Crystal  Symmetry  System  Functional  Remark  Result  experiment
chalcopyrite CuGaSe₂(1 1 0) surface  -  t_film = 7.9 Å  PBEsol  -  surface energy 0.43 J/m2  -
Mg₂ZnO₃(1 0 0) surface  C2/m  t_film = 6.4 Å  rigid-ion Morse (force field)  -  surface energy 1.06 J/m2  -
ordered Zr₀.₅Ti₀.₅O₂  Pmc2₁  -  PBE  -  theoretical widest gap near the Fermi level 2.649 eV; theoretical gap between filled and empty levels 2.649 eV  Zr0.5Ti0.5O2 (alloy, Pbcn): band gap 3.65 eV (diffuse reflectance at room temperature)
Ba4Mg2In2SiGe3  Fmm2  -  revPBE+D3(BJ)  doubtful: it includes the strain energy of another functional's geometry  energy of mixing from Ba2MgInGe2 and Ba2MgInSi2 in the Pmm2 structure 0.919 meV/atom  -
NiIr₃  Pm-3m  -  PBEsol  -  formation energy 0.10 eV/atom  -
LiSbO₂  P4mm  2D sheet, 3 monolayers  rVV10  -  electron effective mass 0.36 m_e  -
ordered Sr₀.₅Ca₀.₅O  R-3m  substitutional P on the O site, site fraction 1/14  PBE  -  net spin moment of the cell 1 μB; largest spin moment on one atom 0.778 μB  -
In₂GaAl₂Sb₅  Cm  -  PET-OMat-S+D3(BJ) (machine-learned potential)  -  formation energy -0.04 eV/atom  -
NiAs-type AlAs(11-20) surface  -  t_film = 9.4 Å  SCAN  -  theoretical band gap 0.00 eV  bulk AlAs (F-43m): band gap 2.15 eV (300 K)
Ga₅AlN₃P₃  P3m1  neutral missing Ga atom (site 5 of 5), cell size N_atoms = 48  PBEsol  -  theoretical gap between filled and empty levels 0.000 eV  -
C  R-3  -  HSE06@PBE  -  theoretical smallest direct gap 5.984 eV  C (diamond, Fd-3m): smallest direct gap 7.4 eV (300 K)
As2Se3  C2/m  -  PBE+D3(BJ)  -  volume 22.8 Å³/atom  volume 23.13 Å³/atom (diffraction)